Calculated properties

In the lab, Gd2OSe2 (Pnma) shows a volume of 22.22 Å³/atom (153 K, diffraction). r²SCAN gives Gd2OSe2 [Pnma, no. 62] a cell volume per atom of 22.7 A^3/atom.

r²SCAN predicts that ordered Hf1.5Zr1.5Co2 [Amm2, no. 38] has a cell volume per atom of 17.4 A^3/atom.

In experiments on TaS2 (P63/mmc), the volume is 19.18 Å³/atom (diffraction). r2SCAN+rVV10 gives TaS2 [Fmm2, no. 42] a cell volume per atom of 19.9 A^3/atom.

r²SCAN gives GdAl [Pbcm] a cell volume per atom of 24.2 A^3/atom.